{"compound": "monoclinic As3In5Sb2(100)", "space_group": "C2/m", "system": "thickness t = 9.3 Å", "method": "SCAN+rVV10", "remark": "doubtful: it includes the strain energy of another functional's geometry", "γ_surf [J m⁻²]": 0.62}
{"compound": "orthorhombic BRu(010)", "space_group": "Immm", "system": "thickness t = 12.3 Å", "method": "r2SCAN", "⟨dNN⟩ [angstrom]": 1.945, "slab thickness between the outermost nuclei [angstrom]": 11.41, "minimum atomic pair distance r_min [angstrom]": 1.724}
{"compound": "monoclinic CoScSi2Ti", "space_group": "C2/m", "method": "PBEsol", "density of states within about 0.2 eV of the Fermi energy [states/eV per atom]": 0.594, "shear modulus (VRH average) [GPa]": 95.28, "aggregate Young's modulus Y (VRH) [GPa]": 235.9, "Poisson's ratio (Voigt–Reuss–Hill average)": 0.238, "polycrystalline longitudinal elastic wave velocity vl [km s⁻¹]": 7.635, "transverse wave speed cT in a polycrystalline solid [km s⁻¹]": 4.478}
{"compound": "orthorhombic In3Ir", "space_group": "Pnma", "method": "HSEsol", "calculated bandgap energy [eV]": 0.00, "measured": "In3Ir (P42/mnm): band gap 0 eV (metallic, no gap)"}
{"compound": "monoclinic CuPtTe4", "space_group": "P2/m", "system": "neutral Te vacancy defect (v_Te) (next to 1 Cu and 2 Pt), 48-atom host supercell", "method": "r2SCAN", "density of states within about 0.4 eV of the Fermi energy [states/eV per atom]": 0.458}
{"compound": "cubic CuHfRhZn(110)", "space_group": "F-43m", "system": "thickness t = 10.9 Å", "method": "r2SCAN", "γ_surf [J m⁻²]": 1.72}
{"compound": "orthorhombic C2FeGd", "space_group": "Amm2", "method": "r2SCAN", "remark": "doubtful", "formation energy [eV/atom]": -0.27}
{"compound": "trigonal I2Mg", "space_group": "P3m1", "system": "isolated sheet, 2 monolayers", "method": "optB86b-vdW", "IP [eV]": 6.54}
{"compound": "Hf2Au3", "system": "(110) film, about 7 Å thick, with Hg for the outermost Au", "method": "r2SCAN", "vacuum work function [eV]": 4.11}
{"compound": "monoclinic Ru2V5", "space_group": "C2/m", "method": "optB88-vdW", "calculated bandgap energy [eV]": 0.00}
{"compound": "rhombohedral CaINSr(11-20)", "space_group": "R-3m", "system": "thickness t = 3.9 Å", "method": "PBEsol", "electron affinity (EA) [eV]": 1.87}
{"compound": "monoclinic CdHgMg2Se4(010)", "space_group": "Cm", "system": "thickness t = 8.6 Å", "method": "PBEsol", "electron affinity (EA) [eV]": 4.24}
{"compound": "monoclinic IrKTe2", "space_group": "C2/m", "method": "PBEsol", "average volume per atom [A^3/atom]": 27.8}
{"compound": "hexagonal AgAlZr(11-20)", "space_group": "P-6m2", "system": "thickness t = 6.7 Å", "method": "LDA", "density of states within about 0.2 eV of the Fermi energy [states/eV per atom]": 0.949}
{"compound": "MoRh6Sn", "space_group": "P4/mmm", "system": "Ge substituting for Sn, 1 in 4", "method": "r2SCAN", "density of states within about 0.4 eV of the Fermi energy [states/eV per atom]": 0.659}
{"compound": "monoclinic Mo4Nb3Ta", "space_group": "P2/m", "method": "r2SCAN", "Debye temperature from elastic wave velocities [K]": 346.1}